Computed values

Li5SeS2 [C2/m] was studied in HSE, where its calculated energy band gap equals 2.6 eV.
Within GW (G₀W₀@r2SCAN), alpha-cesium chloride (start: r²SCAN) is found to have a calculated energy band gap of 8.4 eV. Experimentally, it has a band gap of 8.3 eV (CsCl type, mostly low-temperature values).
Within HSE, Na6Si2O7 (sodium pyrosilicate) [P1, no. 1] is found to have a calculated energy band gap of 4.8 eV.
Within r²SCAN, ZnSi2N2Br4 [P21] is found to have a calculated energy band gap of 4.0 eV.
Cs3NiO4 [Pnma, no. 62] was studied in r2SCAN+U, where its calculated energy band gap equals 0.8 eV.
RbBi3O4F2 [Amm2, no. 38] was studied in G0W0 with spin-orbit coupling, where its calculated energy band gap equals 4.0 eV.
Within GGA-PBE, Fe3B2 [Pnma] is found to have a calculated energy band gap of 0.0 eV.
Within r²SCAN, La4C [Pm-3m, no. 221] is found to have a calculated energy band gap of 0.0 eV.
Ba2GaTaO6 [R-3m, no. 166] was studied in HSE, where its calculated energy band gap equals 4.2 eV.
CsMgAuSe2 [Cccm, no. 66] was studied in HSE, where its calculated energy band gap equals 3.0 eV.
Within r2SCAN+D4, PH2F3 [P1, no. 1] is found to have a calculated energy band gap of 6.9 eV.
Within r2SCAN+rVV10, La2NiMnO6 (lanthanum nickel manganite) [P6_3/mmc, no. 194] is found to have a calculated energy band gap of 1.7 eV. As measured, La2NiMnO6 (P21/c) has an optical gap of 1.42 eV (assuming direct allowed transitions, at an unstated temperature, from a Tauc plot of absorption, on a polycrystal).
NaAu(CO3)2 [Cmme, no. 67] was studied in DD-r2SCANH with spin-orbit coupling, where its calculated energy band gap equals 6.0 eV.
Within r2SCANh, RbLiHfO3 [Cmcm, no. 63] is found to have a calculated energy band gap of 5.8 eV.
Within r2SCAN+rVV10, Cs2OsO4Cl2 [P-4] is found to have a calculated energy band gap of 1.2 eV.
HoAuSi [P6_3mc, no. 186] was studied in GGA-PBE (remark: 4f levels left out), where its calculated energy band gap equals 0.0 eV.
Within HSE, RbRhF4 [I4/mcm, no. 140] is found to have a calculated energy band gap of 2.8 eV.
Within r2SCAN+U, Ca7Fe2O9 [P-3m1, no. 164] is found to have a calculated energy band gap of 2.7 eV.
rutile GeO2 [P42/mnm] was studied in r2SCAN+rVV10, where its calculated energy band gap equals 2.6 eV. As measured, it has a band gap of 4.68 eV (rutile, 10 K, optical absorption).
Within DD-r2SCANH with spin-orbit coupling, MoSi2P4 [P63/mmc] is found to have a calculated energy band gap of 1.1 eV.
RbGaH2 [Pnma] was studied in HSE, where its calculated energy band gap equals 2.1 eV.
Within r²SCAN, NbIrSi [Pnma, no. 62] is found to have a calculated energy band gap of 0.0 eV.
Within HSE, TlAg2AsS4 [I222, no. 23] is found to have a calculated energy band gap of 1.6 eV.
Within HSE, Sr6Sn2Ge [P-62m, no. 189] is found to have a calculated energy band gap of 0.0 eV.
RbHg2 [I4_1/amd, no. 141] was studied in r²SCAN, where its calculated energy band gap equals 0.0 eV.
NaTaO2(OH)2 [Fdd2] was studied in r2SCAN+rVV10, where its calculated energy band gap equals 4.0 eV.
CoRuF6 [R-3, no. 148] was studied in GGA-PBE, where its calculated energy band gap equals 0.0 eV.
Within HSE, GaAs (gallium(III) arsenide) is found to have a calculated energy band gap of 1.4 eV. Experiment gives it a band gap of 1.4 eV (300 K).
RbFePdF6 [F-43m, no. 216] was studied in HSE, where its calculated energy band gap equals 3.9 eV.
LiLuMgSe3 [R3m] was studied in HSE, where its calculated energy band gap equals 2.9 eV.
Rb2MgSnSe4 [I-42m] was studied in HSE, where its calculated energy band gap equals 3.0 eV.
C2H6O2Se [P-1, no. 2] was studied in r2SCAN+D4, where its calculated energy band gap equals 4.6 eV.